DFT results

[PBE] InSc3O6 (space group Cm): calculated band gap = 3.5 eV
[mBJ] PbGeSi14 (space group P-42m): calculated band gap = 0.6 eV
[PBEsol] A15 Mo3Ga, under uniaxial strain of +1.5% in the [001] direction: calculated band gap = 0.0 eV [experiment: unstrained Mo3Ga (Pm-3n): band gap 0 eV (a metal, no gap)]
[HSE06] HgCd2S2Se (space group P3m1), biaxial ε_∥ = -1.6%, (0001) plane: calculated band gap = 1.2 eV
[LDA] wurtzite magnesium telluride, under uniaxial strain of +1% in the [1-100] direction: calculated band gap = 2.2 eV [experiment: unstrained MgTe (β, wurtzite, P63mc): band gap 3.49 eV (direct)]
[PBE] AgCuCl2 (space group P3m1), biaxial ε_∥ = -1.2%, (0001) plane: calculated band gap = 0.3 eV
[PBE+rVV10L] CuRuCoNi (space group F-43m): calculated band gap = 0.0 eV
[GW (G0W0@PBE)] HfPtS2Se2 (space group Pm), shear strain of +2.25% between the [010] and [100] directions: calculated band gap = 1.1 eV
[PBEsol] AuTlTe2 (space group I-4m2), biaxial ε_∥ = -0.75%, (001) plane: calculated band gap = 0.0 eV
[GLLB-SC] ordered W0.5Mo0.5Se2 (space group P-6m2): calculated band gap = 1.2 eV [experiment: W0.5Mo0.5Se2 (monolayer, P63/mmc): optical gap 1.57 eV (monolayer, 300 K, photoluminescence)]
[GW (G0W0@PBE)] α-tin(II) sulfide (space group Pnma): calculated band gap = 1.1 eV [experiment: band gap 1.07 eV]
[r2SCAN+rVV10] HfGe2SiO8 (space group Pm), biaxially strained by +1.6% in the (001) plane, cell otherwise fixed: calculated band gap = 2.3 eV